Calculated properties

HSE gives theta-MnN (-1.5% uniaxial strain along [110]) a computed E_g of 0.00 eV.
evGW0@PBEsol gives In₂O₃ (space group R-3, rhombohedral) (+1.5% shear strain between [11-20] and [1-100]) a computed E_g of 2.46 eV. Experiment gives In2O3 (Ia-3) an optical gap of 3.75 eV (undoped).
r²SCAN+SOC predicts that AlWO₄ (space group Cmmm, orthorhombic) (+2% biaxial strain in the (001) plane, other dimensions held) has a computed E_g of 0.00 eV.
GGA-PBEsol predicts that Ta3Zr5 (space group P4/mmm) has a computed E_g of 0.00 eV.
optB86b-vdW predicts that HfGeO4 (space group I41/a) (+2.4% uniaxial strain along [100]) has a computed E_g of 4.17 eV.
HSE gives GaScZnSeS₂Te (space group P1, triclinic) a computed E_g of 2.69 eV.
GGA-PBEsol gives VZr₂B₄ (space group Immm, orthorhombic) (+1.2% biaxial strain in the (001) plane) a computed E_g of 0.00 eV.
HSE12s predicts that SrCuO2 (space group Cmcm) has a computed E_g of 0.00 eV. In experiments on SrCuO2 (Cmcm), the band gap is 1.42 eV (single crystal, 300 K, polarized absorption).
HSE gives InAlIr₆V₄ (space group I4/mmm, tetragonal) a computed E_g of 0.00 eV.
HSE gives rhombohedral NbLiO₃ (space group R3c, rhombohedral) (+2.4% uniaxial strain along [0001]) a computed E_g of 5.03 eV. As measured, unstrained NbLiO3 (R3c) has a band gap of 4.0 eV (approximate value).
HSE predicts that Ta₂Se₃ (space group P2₁/m, monoclinic) (-3% biaxial strain in the (010) plane) has a computed E_g of 0.00 eV.
HSEsol predicts that NaZnAsO4 (space group I-4) (-2% uniaxial strain along [100]) has a computed E_g of 4.91 eV.
LDA gives PbSiTeO₆ (space group P312, trigonal) a computed E_g of 2.35 eV.
HSE gives SrAuBi (space group P-6m2) a computed E_g of 0.00 eV.
r²SCAN predicts that ordered Hf₀.₅Ti₁.₅N (space group Imma, orthorhombic) has a computed E_g of 0.00 eV.
CAM-B3LYP gives BiLa₃Sc₄O₁₂ (space group P1, triclinic) (+1% biaxial strain in the (001) plane) a computed E_g of 7.65 eV.